First-principles data

Within r2SCAN, Ni2IrPt2 [R-3m] is found to have an absolute value of the nuclear quadrupole coupling constant of iridium of 86.0 MHz, a highest-frequency Ir NQR line of 43.0 MHz, a principal EFG component Vzz at the Pt site of 1.87 ×10²¹ V/m² and an asymmetry parameter of the electric field gradient at Pt of 0.00. Dy₂Co₂Al [Immm] was studied in r2SCAN, where its Curie-Weiss temperature ΘCW (4f moments not included) equals 424 K. Within r2SCAN+rVV10, MnIrSb6 [C2/m] is found to have an absolute value of the nuclear quadrupole coupling constant of iridium of 53.7 MHz and a highest-frequency Ir NQR line of 29.4 MHz. Rh₂IrGe₄ [C2/m] was studied in r2SCAN, where its principal EFG component Vzz at the Ir site equals 21.6 ×10²¹ V/m², its asymmetry parameter of the electric field gradient at Ir equals 0.43, its absolute value of the nuclear quadrupole coupling constant of iridium equals 427 MHz and its highest-frequency Ir NQR line equals 220 MHz. Within HSE06 + SOC, holes in La₂HfO₅ [Pnma] is found to have a peak thermoelectric power factor per relaxation time at 300 K of 12 ×10¹⁰ W/(m K² s), a peak thermoelectric power factor per relaxation time at 600 K of 13 ×10¹⁰ W/(m K² s) and a peak thermoelectric power factor per relaxation time at 900 K of 13 ×10¹⁰ W/(m K² s). Cs2RhCl6 [Fm-3m] was studied in r2SCAN+rVV10 shifted to the HSE06 gap, where its long-wavelength limit of the optical refractive index n∞ equals 2.11, its optical dielectric constant equals 4.43, its n(589 nm) equals 1.88, its energy at which direct absorption first reaches 1 per micrometre equals 1.59 eV, its calculated offset of the absorption onset above the band gap equals 0.14 eV and its energy at which direct absorption first reaches 10 per micrometre equals 1.62 eV. Within r2SCAN, Li2B2S5 [Cmcm] (at 300 K) is found to have a Wigner coherence term as a percentage of total κL of 8. Mo₃Te₄(011̄2) on a BiSe₂(100) substrate was studied in r2SCAN+rVV10 with HSE06 band edges (remark: this method failed a lab check: a barrier's change between two metals on one substrate), where its electron injection barrier equals 0.04 eV and its hole injection barrier equals 0.66 eV. Within r2SCAN, B₃AsO₆ [C2] is found to have a phonon entropy at 50 K of 10 J/(mol K). SrZrSe₃ [Pnma] was studied in HSE06 + SOC, where its intrinsic carrier concentration ni at T = 300 K equals 1.4e+13 per cm³. SmPtSi [I4₁md] was studied in r2SCAN, where its principal EFG component Vzz at the Pt site equals 37.0 ×10²¹ V/m² and its asymmetry parameter of the electric field gradient at Pt equals 0.12. Within r2SCAN+rVV10, Cs₃LiNp₃S₈ [R3̄m] is found to have a mean Bader basin volume V_Bader of Cs of 36.9 Å³, a mean Bader basin volume V_Bader of Li of 4.2 Å³, a mean Bader basin volume V_Bader of Np of 19.3 Å³ and a mean Bader basin volume V_Bader of S of 33.1 Å³. The 197Au Mössbauer spectrum of BaLaAuS3 [Pnma] was studied in r2SCAN+rVV10, where its Au quadrupole splitting equals 5.05 mm/s, its principal EFG component Vzz at the Au site equals 47.4 ×10²¹ V/m² and its asymmetry parameter of the electric field gradient at Au equals 0.15. TiPdPt₂ [P4/mmm] was studied in r2SCAN, where its principal EFG component Vzz at the Pt site equals -11.2 ×10²¹ V/m² and its asymmetry parameter of the electric field gradient at Pt equals 0.45. Within r2SCAN + SOC, holes in Ba5BiSbO2 [P4/mmm] (remark: The undoped crystal's own electrons and holes change the coefficient by 10 μV/K or more up to 10¹⁸ per cm³ at 600 K and up to 10¹⁹ at 900 K, and the second set's often at heavier doping and lower temperature too. Those values, of which some even have their sign reversed, hang on the gap, and on giving electrons and holes the same relaxation time. r2SCAN usually makes a gap too narrow. HSE06 gives these bands a gap of 0.52 eV) is found to have a maximum PF/τ at 600 K with a Seebeck coefficient of at least 100 μV/K in magnitude of 11 ×10¹⁰ W/(m K² s). CrFe₂Ru [P4/mmm] was studied in r2SCAN + SOC, where its iron orbital moment m_orb for S ∥ c equals 0.064 μ_B, its ruthenium orbital moment m_orb for S ∥ c equals 0.049 μ_B, its orbital magnetic moment of iron with spins along the a axis equals 0.062 μ_B and its orbital magnetic moment of ruthenium with spins along the a axis equals 0.041 μ_B. KSb [P2₁/c] was studied in revTPSS, where its volume equals 39 A^3/atom. In experiments on it, the volume is 37.95 Å³/atom (diffraction). Electrons in ZnS [P3m1] was studied in r2SCAN + SOC, where its thermoelectric power at 300 K and a carrier density of 1e+18 cm⁻³ equals -284 μV K⁻¹. hcp Sc [P63/mmc] was studied in RPBE, where its elastic tensor component C33 equals 67.8 GPa. When it is measured, the C33 is 107 GPa (single crystal). The Mn_Pt defect in PtF₄ [Fdd2] (in the growth that favours it most) was studied in r2SCAN with HSE06 band edges, where its ΔHf (EF = E_VBM + Eg/2) equals 0.03 eV. The 193Ir Mössbauer spectrum of BaCaIr2Si2 [P4mm] was studied in r2SCAN+rVV10, where its Ir Mössbauer isomer shift with respect to iridium metal equals 0.02 mm/s, its Ir quadrupole splitting equals 1.57 mm/s, its principal EFG component Vzz at the Ir site equals 10.0 ×10²¹ V/m² and its asymmetry parameter of the electric field gradient at Ir equals 0.32. Within revTPSS, SbTeI [C2/m] is found to have an enthalpy of formation of -0.3 eV per atom. Experimentally, SbTeI (C2/m) has a formation enthalpy of -55.9 kJ/mol (at 298 K, by electromotive force measurements). Within r2SCAN, CaNiN [P4₂/mmc] is found to have a total magnetic moment per atom of 0.0 Bohr magnetons per atom. Within r2SCAN, Hf₃Zr₃CoGa₂ [P6̄2m] is found to have a Curie temperature of 9.2 K and a Curie-Weiss temperature θCW of 10 K. Within r2SCAN+rVV10 with HSE06 band edges, a film of Bi₄Si₃O₁₂(100) on 4H SiC(112̄0) (remark: this method missed its lab check) is found to have a conduction band offset (film relative to the substrate) of -0.27 eV. Within r2SCAN, Pd₇Pt₂ [P3̄1m] is found to have a spin-wave stiffness constant D of 557 meV Å² and an exchange stiffness constant Aex of 6.0 pJ/m. I-42m Cu2CdGeTe4(110) on R-3m Ge4As2Te7(0001) was studied in r2SCAN+rVV10 with HSE06 band edges (remark: this method missed its lab check), where its valence band offset (film relative to the substrate) equals -0.24 eV and its conduction band offset (film relative to the substrate) equals 0.09 eV. The 193Ir Mössbauer spectrum of Sm₃Ir₄Sn₁₃ [Pm3̄n] was studied in r2SCAN, where its Ir quadrupole splitting equals 0.52 mm/s, its principal EFG component Vzz at the Ir site equals 3.36 ×10²¹ V/m² and its asymmetry parameter of the electric field gradient at Ir equals 0.00. Within r2SCAN + SOC, Sn₂VF₆ [C2/m] is found to have a μ_orb of V (spins ∥ [−0.39 0 1]) of -0.032 μ_B. Within r2SCAN with HSE06 band edges, the Mn_Sn defect in cubic BaSnO₃ (in the growth that favours it most) (remark: further charges may be stable) is found to have a formation energy at the VBM for charge state 0 of 0.96 eV. Within r2SCAN, CoTa glass (atomic ratio Co:Ta = 81:19) (remark: a learned potential made the glass; the density missed its lab check) is found to have a mean coordination by solid-angle shells of 12.505 and a mean bond length by solid-angle shells of 2.589 Å. Within r2SCAN with HSE06 band edges, Cl on O's site in ZnSn2O5 [Cmcm] (site 4c at 0 0.78 0.25, in the growth that favours it most) is found to have a formation energy at the VBM for charge state +1 of -1.37 eV and a formation energy at the VBM for charge state 0 of 1.35 eV.